| Compound | Space group | System | experiment | Functional | Remark | Result |
|---|---|---|---|---|---|---|
| TiSiGe | C2/m | (100) slab, 6.9-Å-thick slab | - | DFT-r2SCAN | - | E_vac − EF 4.20 eV |
| SnSiO4 | P-421m | neutral Si vacancy, 24-atom cell | - | DFT-r2SCAN | - | total spin moment ms of the cell 4 Bohr magnetons; maximum atom-resolved spin moment 0.598 Bohr magnetons |
| β-silver telluride | - | (001) slab, 3.9-Å-thick slab | - | RPBE | - | electron affinity (EA) 3.65 eV |
| niobium disulfide | R-3m | ultrathin sheet, 2-layer | - | PBE+D3(BJ) | - | E_vac − EF 5.33 eV |
| ScGaAs2 | P3m1 | - | - | PET-MAD-S 1.6 (machine-learned potential) | - | mean atomic volume 25.7 Å3/atom |
| GaInSeTe | P-6m2 | neutral vacant selenium site (VSe), 32-atom cell, μi = μi(pure element) | - | PET-OMAD-S (machine-learned potential) | doubtful: it includes the strain energy of another functional's geometry | E_f 2.01 eV |
| AlGa4PN4 | Imm2 | - | - | DFT-PBEsol | - | mean atomic volume 12.7 Å3/atom |
| MoWSi4 | C2/m | (100) slab, 15.7-Å-thick slab | - | optB88-vdW | doubtful: it includes the strain energy of another functional's geometry | specific surface energy 2.37 J/m² |
| Ga3In2PAs4 | R3m | (11-20) slab, 6.1-Å-thick slab | - | DFT-r2SCAN | - | E_vac − E_VBM 5.28 eV |
| PAsO4 | Pnma | ultrathin sheet, 2-layer | - | HSE06@PBE | - | E_vac − E_VBM 10.08 eV |
| GaGeTe | R-3m | As substituting for Te, 12.5% As | - | PBE+D3(BJ) | - | a 4.063 Å; cell parameter along the c axis 33.77 Å; average distance from the impurity site to the 3 nearest atoms 2.454 Å; atomic volume change ΔΩ/Ω0 -2.770 % |
| InGaO3 | R-3 | (0001) slab, 4.7-Å-thick slab | - | DFT-PBEsol | - | electron affinity (EA) 3.96 eV |
| WTaS2Se2 | P-6m2 | neutral vacant tungsten site (VW), 24-atom cell, μi = μi(pure element) | - | DFT (LDA) | doubtful: it includes the strain energy of another functional's geometry | E_f 6.20 eV |
| Nb2TiMoS8 | Pm | - | - | PET-MAD-S 1.6 (machine-learned potential) | - | mean atomic volume 19.1 Å3/atom |
| AgNiIn | I4mm | - | - | DFT-PBEsol | - | DOS near EF (about ±0.2 eV) 0.475 states/eV per atom; avg. Fermi velocity vF 6.876 10⁵ m/s |
| zinc-blende GaP | F-43m | (110) surface, 7.7 Å film | electron affinity = 3.74 eV ((110) face, photoemission ionisation energy less the band gap) | PBE+D3(BJ) | - | electron affinity (EA) 4.12 eV |